Computed values

We ran PBEsol on GaAl2As3 (P3m1) (+1.6% biaxial strain in the (11-20) plane) and found that its V/N is 23.5 Å^3/atom. We ran SevenNet-l3i5+D3(BJ) (machine-learned potential) on BaSbAsO6 (P312) and found that its elastic stiffness constant C44 is 39.38 GPa, its VRH Poisson's ratio is 0.294, its longitudinal sound speed in the polycrystalline material is 5.476 km s⁻¹, its polycrystalline shear wave velocity is 2.957 km s⁻¹ and its elastic-constant Debye temperature TD is 399.1 K. We ran PBEsol on YCN₂F (#63) and found that its E_form is -1.74 eV atom⁻¹. When NbTi3 (I4/mmm) is calculated with r2SCAN, the K0 is 122 GPa. We ran PBEsol on the Pt-Pd-In compound PtPd₂In₃ (#123) and found that its in-plane ρ0 × λ (⊥ c) is 9.220 10⁻¹⁶ Ω m², its c-axis resistivity–mean free path product is 10.93 10⁻¹⁶ Ω m², its VRH Poisson's ratio is 0.404, its longitudinal sound speed in the polycrystalline material is 3.906 km s⁻¹, its polycrystalline shear wave velocity is 1.567 km s⁻¹ and its elastic-constant Debye temperature TD is 204.6 K. We ran OFR2 on Si₂GeSn (#42) (ε_[001] = +1.5%, uniaxial) and found that its E(ε) − E(0) is 0.801 meV atom⁻¹ and its uniaxial normal stress (compression negative) is 1.510 GPa. When Sn8GeSi (I-4) is calculated with PBEsol, the mean density of states in a window of roughly ±0.4 eV centred on EF is 0.068 states/eV per atom, the Hill-averaged shear modulus GH is 26.05 GPa, the Hill-averaged Young's modulus is 65.92 GPa, the elastic stiffness constant C11 is 76.69 GPa, the elastic stiffness constant C12 is 28.97 GPa and the elastic stiffness constant C13 is 34.55 GPa. We ran PBEsol on HfPt2Au (I4/mmm) (+0.5% biaxial strain in the (001) plane) and found that its lowest ω_opt(Γ) (< 0 if imaginary) is 113.2 cm^-1. When tetragonal palladium(II) oxide (#131) (ε_[001] = +1%, uniaxial) is calculated with r2SCAN, the E(ε) − E(0) is 0.812 meV atom⁻¹ and the uniaxial normal stress (compression negative) is 2.062 GPa. In experiments on GaGeTe (alpha, trigonal layered, R-3m), the highest zone-centre phonon is 296 cm⁻¹ (300 K, Raman scattering). When gallium germanium telluride (#12) is calculated with rVV10 (remark: doubtful: it relaxed to a cell whose proportions differ from the given one's by over 8%; without LO-TO splitting), the ω_max(Γ) is 270 cm^-1. We ran DD-RSH-CAM on In₂Al₂PAs₃ (#156) ((101̄0) in-plane biaxial strain of +1.2%) and found that its calculated Eg^dir is 1.390 eV. When gamma-titanium aluminide (#123) is calculated with HISS, the mean density of states in a window of roughly ±0.2 eV centred on EF is 0.493 states/eV per atom and the mean Fermi velocity ⟨vF⟩ is 5.982 10⁵ m/s.